Computed values

1. rhombohedral Ti2InB6 [No. 166]: PBEsol (remark: without LO-TO splitting) top optical phonon 905 cm⁻¹
2. rutile GeO2 [P42/mnm], +3% shear strain between [001] and [110]: HSE12s (remark: without LO-TO splitting) top optical phonon 900 cm⁻¹ [measured: unstrained GeO2 (rutile-type, P42/mnm): highest zone-centre phonon = 873 cm⁻¹ (300 K, micro-Raman spectroscopy)]
3. Sr2Sc2O5 [C2/m], on the lattice of Ba2Sc2O5: r2SCAN (remark: without LO-TO splitting) top optical phonon 588 cm⁻¹
4. ZrRuSe [F-43m], on the lattice of ZrRuTe: PBEsol (remark: without LO-TO splitting) top optical phonon 174 cm⁻¹
5. LiRuF6 [P312], +2.4% biaxial strain in the (0001) plane, other dimensions held: SevenNet-l3i5+D3(BJ) (machine-learned potential) (remark: without LO-TO splitting) top optical phonon 614 cm⁻¹
6. cubic ScPtCuIn [No. 216], in the ScPtPdIn lattice: HSE06 (remark: without LO-TO splitting) top optical phonon 217 cm⁻¹
7. trigonal Ti4Si2CN [No. 164]: PET-MAD-S 1.6 (machine-learned potential) (remark: without LO-TO splitting) top optical phonon 601 cm⁻¹
8. monoclinic MgGa4O7 [No. 15], under 3 GPa: r2SCAN (remark: without LO-TO splitting) top optical phonon 813 cm⁻¹